YMn6Sn4Ge2 (P6/mmm): theory against experiment

### Lattice constant a
| source | value | notes |
|---|---|---|
| measured | 5.399 Å | 295 K, powder XRD |
| PBE | 5.345 Å | calculated |

### Net moment
| source | value | notes |
|---|---|---|
| measured | 0.9846 μB | saturation moment per atom, hexagonal, Ge on 2c, single crystal, 1.8 K, DC magnetization |
| PBE | 0.947 μB/atom | calculated |
| r2SCAN | 0 μB/atom | calculated |
| optB86b-vdW | 0.932 μB/atom | calculated |
| PBEsol | 0.941 μB/atom | calculated |
| PW91 | 0.943 μB/atom | calculated |

### Lattice constant c
| source | value | notes |
|---|---|---|
| measured | 8.68 Å | 295 K, powder XRD |
| PBE | 8.701 Å | calculated |